Task: estimate the r²SCAN result for Hf2Zr3Sb3 [P63/mcm].
Answer: ΔHf -0.7 eV per atom

Task: estimate the r2SCAN+rVV10 result for RhGeAs [No. 31].
Answer: ΔHf -0.4 eV per atom

Q: What does r2SCAN+U+rVV10 give for Li2MnBr4 [I41/amd]?
A: The ΔHf is -1.5 eV per atom.

Task: estimate the r²SCAN result for La2MnSiN4 [No. 17].
Answer: crystallographic density Dx 6.11 g/cm3, formation energy ΔEcp relative to the most competing phases 236 meV/atom and E_coh per atom 5.50 eV per atom

Q: What does HSE give for LaCrO3 [Pnma]?
A: The ΔHf is -3.1 eV per atom.
When it is measured, the formation enthalpy is -1536 kJ/mol (298.15 K, from solid-state cell emf measured at 875-1175 K).

Task: estimate the GGA-PBE result for Cs2AgP [No. 63].
Answer: crystallographic density Dx 4.64 g/cm3, formation energy ΔEcp relative to the most competing phases -102 meV/atom and E_coh per atom 2.18 eV per atom

Q: What does r²SCAN give for CsRu2O5F [No. 109]?
A: The total magnetic moment per atom is 0.0 μB/atom.

Q: What does HSE give for HgBe4S5 [No. 82]?
A: The theoretical minimum direct energy gap is 4.28 eV.

Task: estimate the a learned potential, which relaxed it where DFT didn't result for Y2Pt5In4 [No. 160].
Answer: volume after relaxation with a machine-learning potential only 20.23 Å3/atom, MLFF formation energy at the MLFF-optimized geometry -0.854 eV per atom and energy relative to competing phases after MLIP-only relaxation 28 meV/atom

Q: What does r2SCAN+U give for zinc hexafluorotitanate [No. 148]?
A: The total magnetic moment per atom is 0.0 μB/atom.

Task: estimate the r²SCAN result for CeW4O13 [No. 139].
Answer: ΔHf -2.4 eV per atom

Task: estimate the r2SCAN+U result for BeMnAlO4 [P212121].
Answer: ΔHf -2.8 eV per atom

Task: estimate the r²SCAN result for K4IrO4 [C2/m].
Answer: cell volume per atom 19 Å3/atom

Q: What does r²SCAN give for TmCuAl [No. 63] (remark: 4f moments left out)?
A: The total magnetic moment per atom is 0.0 μB/atom.
In the lab, TmCuAl (Fe2P type, P-62m) shows a saturation moment per atom of 1.57 μB (printed per rare-earth atom).

Task: estimate the r²SCAN result for K2RuSe2 [Immm].
Answer: crystallographic density Dx 4.02 g/cm3, formation energy ΔEcp relative to the most competing phases 178 meV/atom and E_coh per atom 3.37 eV per atom

Q: What does r²SCAN give for half-Heusler MgCuSn?
A: The cell volume per atom is 20 Å3/atom.
When it is measured, the volume is 20.09 Å³/atom (diffraction).

Task: estimate the AFQMC on cohesion (against r2SCAN) result for Li2BeO2 [No. 72].
Answer: change in cohesive energy on going from DFT to auxiliary-field QMC -0.01 eV per atom

Task: estimate the r2SCAN+U result for CoVCl6 [No. 5].
Answer: total magnetic moment per atom 0.0 μB/atom

Task: estimate the r²SCAN result for BaFeO2 [No. 123].
Answer: cell volume per atom 16 Å3/atom

Task: estimate the r²SCAN result for Lu2WO6 [No. 149].
Answer: ΔHf -3.2 eV per atom

Task: estimate the r2SCAN+U result for Rb2CoFeO4 [No. 7].
Answer: crystallographic density Dx 4.31 g/cm3 and formation energy ΔEcp relative to the most competing phases 5 meV/atom

Q: What does r2SCAN+rVV10 give for Rb2NaVI6 [No. 12]?
A: The cell volume per atom is 39 Å3/atom.

Q: What does r²SCAN give for FeRuAl2 [I4/mmm]?
A: The largest atomic magnetic moment is 2.42 μ_B, the saturation magnetization is 0.00 T, the modulus of the electron spin polarization P(EF) is 0.0 % and the lowest energy among non-FM spin configurations, referenced to FM is -44 meV per magnetic atom.

Task: estimate the HSE result for KTl3CuCl5 [No. 38].
Answer: theoretical minimum direct energy gap 2.69 eV